Ta3NbO10 in Cm | vdW-DF (remark: doubtful) | me* 0.46 m_e
ScGa2YN4 in Pmm2 | DFT-PBEsol | bulk modulus 148 GPa
Cu5CoPd3Pt in Pmm2 | hybrid DFT (HSE06) | calculated VBM–CBM gap 0.00 eV
UPSe in P4/nmm | TASK | density of states N(E) averaged over approximately EF ± 0.2 eV 1.002 states/eV per atom | spin polarisation near the Fermi level 87.01 % | largest single-site spin moment (m_max) 2.353 μB; vs lab value: ordered moment = 1.35 μB (for U, 4 K, neutron powder diffraction)
GeBi4Se7 in P-3m1 | r²SCAN+rVV10 | lattice constant a 4.117 angstrom | cell length c 22.80 angstrom | density ρ 7.252 g cm⁻³ | average nearest-neighbor distance 2.865 angstrom
TiCu5As in P4/mmm | hybrid DFT (HSE06) | calculated VBM–CBM gap 0.00 eV
Zr2PdNiCu2In2 in P-4m2 | DFT-PBEsol | heat of formation -0.45 eV atom⁻¹
Ba2CuO2F2 in I4/mmm, at 8 GPa | hybrid DFT (HSE06) | density of states N(E) averaged over approximately EF ± 0.2 eV 0.077 states/eV per atom